tetragonal VGeSi [I4mm, No. 107], using the WGeSi cell parameters | r²SCAN | density of states within about 0.2 eV of the Fermi level 0.420 states/eV per atom | mean Fermi velocity 5.141 10⁵ m/s
fcc Pt, at p = 3 GPa | GGA-PBEsol | density of states within about 0.2 eV of the Fermi level 1.770 states/eV per atom | mean Fermi velocity 4.401 10⁵ m/s | Drude plasma energy (mean over directions) 8.985 eV | resistivity times mean free path, ρλ (mean over directions) 3.425 10⁻¹⁶ Ω m² [measured: Pt (fcc, Fm-3m) at ambient pressure: plasma energy = 5.15 eV (optical)]
orthorhombic PdSi | GGA-PBEsol | density of states within about 0.2 eV of the Fermi level 0.238 states/eV per atom | shear modulus (Hill average) 67.08 GPa | Young's modulus (Hill average) 178.1 GPa | Poisson's ratio (Hill average) 0.327 | longitudinal speed of sound in a polycrystal 5.832 km/s | transverse speed of sound in a polycrystal 2.955 km/s
cubic Ta [Im-3m, No. 229], (001)-plane biaxial strain: +1%, cell clamped out of plane | r²SCAN | density of states within about 0.2 eV of the Fermi level 1.280 states/eV per atom | mean Fermi velocity 6.039 10⁵ m/s | Drude plasma energy (mean over directions) 8.658 eV | Drude plasma energy (in the basal plane) 8.613 eV | Drude plasma energy (along c) 8.749 eV | resistivity times mean free path, ρλ (mean over directions) 4.423 10⁻¹⁶ Ω m² [measured: unstrained Ta (Im-3m): plasma energy = 7.2 eV (295 K, Drude fit)]
AlB2-type MoB2 | r²SCAN | density of states within about 0.2 eV of the Fermi level 0.475 states/eV per atom | mean Fermi velocity 6.714 10⁵ m/s
C54-TiSi2, ε_[010] = +0.75%, uniaxial | DFT-LDA | density of states within about 0.2 eV of the Fermi level 0.355 states/eV per atom | energy relative to the unstrained cell 0.802 meV/atom | uniaxial stress, positive in tension 2.452 GPa
SrZn2Sb2 [P-3m1] | PBE+D3(BJ) (remark: doubtful) | density of states within about 0.2 eV of the Fermi level 0.040 states/eV per atom
Au [Fm-3m], at 6 GPa | GGA-PBEsol | density of states within about 0.2 eV of the Fermi level 0.278 states/eV per atom | mean Fermi velocity 13.49 10⁵ m/s | shear modulus (Hill average) 29.64 GPa | Young's modulus (Hill average) 84.90 GPa | elastic constant C11 229.8 GPa | elastic constant C12 198.3 GPa [measured: Au (Fm-3m) at ambient pressure: Young's modulus = 80 GPa; Au (fcc, Fm-3m) at ambient pressure: shear modulus = 28.5 GPa, C11 = 187 GPa (single crystal), C12 = 157 GPa (single crystal, 298 K)]